Computed values

Crystal	Space group	System	measured	Method	Remark	Result
Pb9TiO11	P4	-2.25% biaxial strain in the (001) plane	-	PBE+D3(BJ)	-	hole effective mass m<sub>h</sub>* harmonically averaged over directions 1.767 m_e; avg. in-plane stress (+ = tension) -2.252 GPa
cubic Mn3Ga	Fm-3m	-1% biaxial strain in the (001) plane	unstrained Mn3Ga (tetragonal, I4/mmm): density = 7184 kg/m³ (300 K, from X-ray cell)	PBE	not the ground state	crystallographic density D<sub>x</sub> 8.210 g/cm^3; mean nearest-neighbor separation 2.489 angstrom; shortest Mn–neighbor distance in the first coordination shell 2.489 angstrom; longest Mn bond length in the first coordination shell 2.489 angstrom; relative change in the (001) interplanar spacing 1.733 %
intermetallic FeCo<sub>3</sub>	#65	+2.25% uniaxial strain along [001], other dimensions held	-	EAM (force field)	-	energy relative to the unstrained structure 4.419 meV atom⁻¹; σ (uniaxial, tension positive) 5.373 GPa
AuBiH4	Cmmm	at 1 GPa	-	LAK	-	D(E) averaged from about 0.2 eV below to about 0.2 eV above E<sub>F</sub> 0.190 states/eV per atom
ordered HgTe<sub>0.5</sub>S<sub>0.5</sub>	#46	-	-	PBEsol	-	atomic volume 24.5 Å3/atom
HgAg<sub>2</sub>SiTe<sub>4</sub>	#121	-	-	PBEsol	-	formation energy from the elements -0.04 eV atom⁻¹
cubic BaSnO3	Pm-3m	+1% uniaxial strain along [111]	BaSnO3 (cubic perovskite, Pm-3m): highest zone-centre phonon = 723 cm⁻¹ (single crystal, LO3 mode, flux-grown, far-IR spectroscopy)	CHGNet 0.3.0 (machine-learned potential)	without LO-TO splitting	ω<sub>max</sub>(Γ) 514 cm^-1
Ga<sub>2</sub>MgS<sub>2</sub>Se<sub>2</sub>	#5	+2.25% biaxial strain in the (001) plane	-	PBE	-	hole effective mass m<sub>h</sub>* harmonically averaged over directions 0.491 m_e; energy relative to the unstrained structure 5.746 meV atom⁻¹; avg. in-plane stress (+ = tension) 1.617 GPa
β-SiC	-	+3.6% uniaxial strain along [110]	-	non-SCC DFTB (tight binding)	-	energy relative to the unstrained structure 16.17 meV atom⁻¹; σ (uniaxial, tension positive) 12.51 GPa
2H-GaP	-	+1.5% uniaxial strain along [1-100]	GaP (P63mc): band gap = 2.19 eV (nanostructure, film, 10 K, photoluminescence excitation)	TASK	-	calculated minimum vertical band gap 2.163 eV
intermetallic ScCu<sub>2</sub>	#141	-	-	PBE	-	formation energy from the elements -0.14 eV atom⁻¹
Ge<sub>2</sub>NPO	#9	+2.4% biaxial strain in the (001) plane	-	PBEsol	-	energy relative to the unstrained structure 6.227 meV atom⁻¹; avg. in-plane stress (+ = tension) 2.642 GPa
LiBrF<sub>6</sub>	#148	-	-	vdW-DF-C09	doubtful: it relaxed to a cell whose proportions differ from the given one's by over 8%	atomic volume 13.4 Å3/atom
MgSiN<sub>2</sub>	#156	-	-	MACE-MPA-0 (machine-learned potential)	-	atomic volume 11.0 Å3/atom
SnSi2S6	C2	-	-	PBE	-	formation energy from the elements -0.44 eV atom⁻¹
Al<sub>3</sub>Ga<sub>3</sub>NAs<sub>5</sub>	#25	-	-	optB88-vdW	-	average electron effective mass 0.20 m_e
ordered Mg<sub>0.5</sub>Cd<sub>1.5</sub>CuO<sub>3</sub>	#156	+1.6% biaxial strain in the (0001) plane, other dimensions held	-	r²SCAN	-	mean nearest-neighbor separation 2.066 angstrom; shortest Cu–neighbor distance in the first coordination shell 1.872 angstrom; longest Cu bond length in the first coordination shell 2.144 angstrom
barium lead titanium oxide Ba<sub>2</sub>PbTiO<sub>6</sub>	#225	-	-	SevenNet-l3i5 (machine-learned potential)	-	longitudinal acoustic velocity (polycrystalline average) 5.830 km s⁻¹; polycrystalline transverse sound velocity 3.300 km s⁻¹; θ<sub>D</sub> from the mean sound velocity 445.6 K
intermetallic CrFePd<sub>6</sub>	#107	-	-	LDA	doubtful: the run may have ended in a false, metastable or unconverged electronic or spin state	net magnetic moment μ 0.33 Bohr magnetons per atom
InBPSb	#156	-	-	PBEsol	-	atomic volume 19.9 Å3/atom
WTiCN	#160	at 3 GPa	-	r²SCAN	-	unit-cell parameter a 3.037 angstrom; c 15.03 angstrom; crystallographic density D<sub>x</sub> 10.70 g/cm^3; mean nearest-neighbor separation 2.123 angstrom; shortest C–neighbor distance in the first coordination shell 2.085 angstrom; longest C bond length in the first coordination shell 2.120 angstrom
hafnium niobium oxide HfNb<sub>3</sub>O<sub>8</sub>	#47	+0.8% biaxial strain in the (001) plane	-	PBE	-	D(E) averaged from about 0.4 eV below to about 0.4 eV above E<sub>F</sub> 0.501 states/eV per atom; energy relative to the unstrained structure 2.866 meV atom⁻¹; avg. in-plane stress (+ = tension) 3.897 GPa
Co3Ni	P2/m	+1.5% uniaxial strain along [001], other dimensions held	-	EAM (force field)	-	energy relative to the unstrained structure 2.766 meV atom⁻¹; σ (uniaxial, tension positive) 4.953 GPa
NaOH	#57	+0.75% biaxial strain in the (010) plane	-	MACE-MPA-0+D3(BJ) (machine-learned potential)	doubtful: it relaxed to a cell whose proportions differ from the given one's by over 8%	energy relative to the unstrained structure 0.244 meV atom⁻¹; avg. in-plane stress (+ = tension) 0.530 GPa
Zr3Ti3C2N4	Cm	+1% uniaxial strain along [010]	-	r2SCAN+rVV10	-	calculated energy gap 0.00 eV
GaAlO3	Cm	+2% biaxial strain in the (001) plane, other dimensions held	-	MACE-MPA-0 (machine-learned potential)	-	energy relative to the unstrained structure 10.03 meV atom⁻¹; avg. in-plane stress (+ = tension) 7.511 GPa
intermetallic Mo<sub>6</sub>PtAl	#200	-	-	PET-OMat-S (machine-learned potential)	-	atomic volume 15.5 Å3/atom
strontium titanium oxide SrTiO<sub>3</sub>	#160	+0.75% biaxial strain in the (11-20) plane	-	LDA	-	energy relative to the unstrained structure 1.261 meV atom⁻¹; avg. in-plane stress (+ = tension) 2.589 GPa
Ba<sub>8</sub>As<sub>4</sub>OH<sub>2</sub>	#139	-	-	MACE-MPA-0 (machine-learned potential)	-	bulk elastic modulus 34 GPa
wurtzite CdS	P63mc	-	volume = 25.12 Å³/atom (diffraction)	r²SCAN	-	atomic volume 25.4 Å3/atom
ordered HgSe<sub>0.5</sub>Te<sub>0.5</sub>	#160	-	-	Stillinger-Weber (force field)	-	atomic volume 30.8 Å3/atom
intermetallic RuFe<sub>2</sub>Pt	#123	+1.6% uniaxial strain along [110], other dimensions held	-	PBEsol	doubtful	energy relative to the unstrained structure 3.720 meV atom⁻¹